First-principles data

orthorhombic Si4C3Ge (Pmm2, No. 25), 8 GPa by MS2 -> density of states N(E) averaged over approximately E_F ± 0.2 eV 0.127 states/eV per atom
ε-FeSi (P213, No. 198) by r²SCAN (remark: without LO-TO splitting) -> highest optical phonon frequency at Γ 489 cm⁻¹ [experiment: highest zone-centre phonon 454 cm⁻¹ (cubic B20, single crystal, 4 K, far-infrared reflectivity)]
monoclinic Y3Na3Se5S (Cm, No. 8), 4 GPa by CHGNet 0.3.0 (machine-learned potential) -> volume 23.1 Å³/atom
Y3AlO6 (Cm) by PBE -> mean distance between the Y site and its first-shell neighbors 2.274 Å
monoclinic Sb2As2Se3Te3 (Pm, No. 6), uniaxially strained by +2.4% along [100] by PBE+D3(BJ) -> volume 27.6 Å³/atom
orthorhombic FeCuGe2O6 (C222, No. 21) by PBE+U -> lattice parameter a 5.618 Å, lattice constant b 9.822 Å, lattice parameter c 5.975 Å
Y2TaNbO8 (C2), -3% uniaxial strain along [010] by r²SCAN -> lattice parameter a 7.070 Å, lattice constant b 10.65 Å, lattice parameter c 5.111 Å, density 6.637 g/cm³, average nearest-neighbor distance 1.962 Å, minimum first-shell distance around Ta 1.869 Å
3C-AlN by GW (G0W0 from LDA) -> computed direct gap E_g,dir 5.788 eV [experiment: AlN (F-43m): smallest direct gap 5.93 eV (film, spectroscopic ellipsometry)]
tetragonal Zr4HfO10 (I4/m, No. 87), ε_biax = +0.75% in the (001) plane by LDA (remark: doubtful: the result may have an error that comes from the set-up or the analysis) -> CBM effective mass 0.77 m0
rutile-type FeF2, uniaxially strained by +1% along [100] by r²SCAN0 -> computed direct gap E_g,dir 4.867 eV, largest local magnetic moment (spin contribution) 3.760 Bohr magnetons [experiment: unstrained FeF2 (rutile, P42/mnm): ordered moment 4.05 μB (powder, for Fe, neutron diffraction)]
cubic AlRu2Ga (Fm-3m, No. 225), using the GaNi2Al cell parameters by PBEsol -> B_0 375 GPa
orthorhombic FeLiPO4 (Pnma, No. 62) by PBEsol (remark: not the ground state) -> lattice parameter a 10.23 Å, lattice constant b 5.965 Å, lattice parameter c 4.680 Å, density 3.669 g/cm³, average nearest-neighbor distance 1.695 Å, minimum first-shell distance around P 1.533 Å [experiment: a = 10.336, b = 6.006, c = 4.693 Å (293 K, diffraction, on the paper's own axes), density 3.6 g/cm³ (olivine, theoretical density)]
monoclinic Al2Ga2PAs3 (Cm, No. 8), uniaxially strained by +2% along [100] by GFN1-xTB (tight binding) -> energy difference ΔE with respect to the unstrained lattice 2.671 meV atom⁻¹, uniaxial stress (tension positive) 1.888 GPa
Pd5CaSe (P4/mmm) by MACE-MPA-0 (machine-learned potential) -> volume 17.7 Å³/atom
orthorhombic NiPdSi2 (Pmn21, No. 31), uniaxially strained by +1% along [001] by LDA -> lattice parameter a 3.355 Å, lattice constant b 5.336 Å, lattice parameter c 5.842 Å, density 7.027 g/cm³, average nearest-neighbor distance 2.321 Å, minimum first-shell distance around Si 2.319 Å
α-SnSe by rVV10 -> lattice parameter a 11.89 Å, lattice constant b 4.247 Å, lattice parameter c 4.575 Å, density 5.682 g/cm³, average nearest-neighbor distance 2.816 Å [experiment: a = 11.516, b = 4.151, c = 4.446 Å (295 K, powder XRD, on the paper's own axes), density 6.18 g/cm³ (orthorhombic distorted rock salt, 300 K)]